We ran DFT-r2SCAN on Sr7Pa4MoF44 [P1] and found that its energy of formation is -3.64 eV/atom. Experiment gives Li2HfTeO6 (R3) a band gap of 3.98 eV (powder). When Li2HfTeO6 [R3] is calculated with DFT-HSE06, the calculated least direct gap is 5.50 eV and the calculated band gap with spin-orbit coupling is 5.11 eV. We ran DFT-r2SCAN on Mg15PtHf8O32 [No. 1] and found that its density is 5.81 g/cm³, its energy above competing phases is 123 meV/atom and its cohesive energy is 6.21 eV/atom. We ran RPBE on the Mg3AgAu6(101) surface [No. 11] and found that its adsorption energy of H by RPBE is 0.174 eV, its adsorption energy of CO by RPBE is -0.05 eV and its adsorption energy of H less that of CO by RPBE is 0.22 eV. In the lab, KNa2Sb (Fm-3m) shows a band gap of 1.0 eV (cubic, AlCu2Mn type, p-type) and a band gap of 1.0 eV (cubic, p-type photocathode). When KNa2Sb [Fm-3m] is calculated with DFT-HSE06, the calculated least direct gap is 1.41 eV and the calculated band gap with spin-orbit coupling is 1.22 eV. When the Al interstitial (Al(i)) in gadolinium pyrosilicate [No. 14] is calculated with DFT-r2SCAN, the volume that one added Al atom takes up is 41.8 Å³ and the change of the cell's net moment with one Al atom added is 0.10 μB. We ran DFT-HSE06 on Ag2InBS4 [No. 82] and found that its calculated least direct gap is 2.41 eV, its calculated band gap with spin-orbit coupling is 2.15 eV, its density is 4.81 g/cm³ and its energy above competing phases is 32 meV/atom. We ran derived from a search for surface states (r²SCAN) on Ti2SnO6 [P-31m] (remark: may differ on a face or cut of like energy) and found that its share of the crystal's semilocal gap that the face keeps is 100 %. When ordered Hf1.5Ti0.5InC [No. 156] is calculated with DFT-r2SCAN, the bulk modulus is 137 GPa. When the Cl interstitial (Cl(i)) in Hf3BN2 [No. 71] is calculated with DFT-r2SCAN, the change of the cell's net moment with one Cl atom added is 0.00 μB. When tetragonal zinc orthotitanate is calculated with HSE06 with spin-orbit coupling where it matters, over all directions, the mean electron mass is 1.79 m_e. When RhCuBe2 [No. 123] is calculated with DFT-r2SCAN, the spin polarisation of the current, negative for the minority spin is 0.00 %, the lowest plasma frequency of any direction is 5.52 eV, the highest plasma frequency of any direction is 7.21 eV, the resistivity times mean free path is 9.4 10⁻¹⁶ Ω m², the resistivity times mean free path, along the best axis is 8.1 10⁻¹⁶ Ω m² and the resistivity times mean free path, along the worst axis is 13.9 10⁻¹⁶ Ω m².